DFT results

Mn₂Pt₂SnSb in R3m was studied in PET-OMat-S (machine-learned potential), where its mean atomic volume equals 20 A^3/atom.
Nb₅MoC₃P₃ in P3m1 was studied in DFT-PBE, where its mean atomic volume equals 13 A^3/atom.
bcc Fe in Im3̄m was studied in rev-vdW-DF2, where its mean atomic volume equals 11 A^3/atom. Experiment gives Fe (Im-3m) a volume of 11.84 Å³/atom (diffraction).
Within SevenNet-0 (machine-learned potential), Ti₂NbAlC₂ in P3m1 (at 6 GPa) is found to have a mean atomic volume of 13 A^3/atom.
Within DFT-PBEsol, SrFe₂As₂ in I4/mmm is found to have a mean atomic volume of 17 A^3/atom. Experiment gives it a volume of 19.04 Å³/atom (diffraction).
Ti₂SeS in Pmm2 (biaxially strained by +2.4% in the (010) plane) was studied in DFT-PBE, where its mean atomic volume equals 17 A^3/atom.
colquiriite-type LiCaGaF₆ was studied in PET-MAD-S 1.6 (machine-learned potential), where its mean atomic volume equals 12 A^3/atom.
W₆MoN₇ in P6̄m2 (biaxially strained by +1% in the (112̄0) plane) was studied in CHGNet 0.3.0 (machine-learned potential), where its mean atomic volume equals 10 A^3/atom.
TlAsGe₂N₄ in I4̄ was studied in DFT (LDA), where its mean atomic volume equals 14 A^3/atom.
GeSi2O6 in C2 (+2.4% uniaxial strain along [001]) was studied in rigid-ion Morse (force field), where its mean atomic volume equals 14 A^3/atom.
GaB3P4 in P-43m was studied in rSCAN, where its mean atomic volume equals 14 A^3/atom.
CdZnTe₂ in P3m1 was studied in DFT-PBEsol, where its mean atomic volume equals 31 A^3/atom.
Within DFT-r2SCAN, NaTlCl₃ in Fm3̄m is found to have a mean atomic volume of 34 A^3/atom.
Within PET-OMat-S (machine-learned potential), TiIrO₃ in R3 is found to have a mean atomic volume of 11 A^3/atom.
MgSn₅As₄ in P4̄2m was studied in DFT-PBE, where its mean atomic volume equals 31 A^3/atom.
WTi₃Si₄ in Pmm2 (at 2 GPa) was studied in DFT-PBEsol, where its mean atomic volume equals 14 A^3/atom.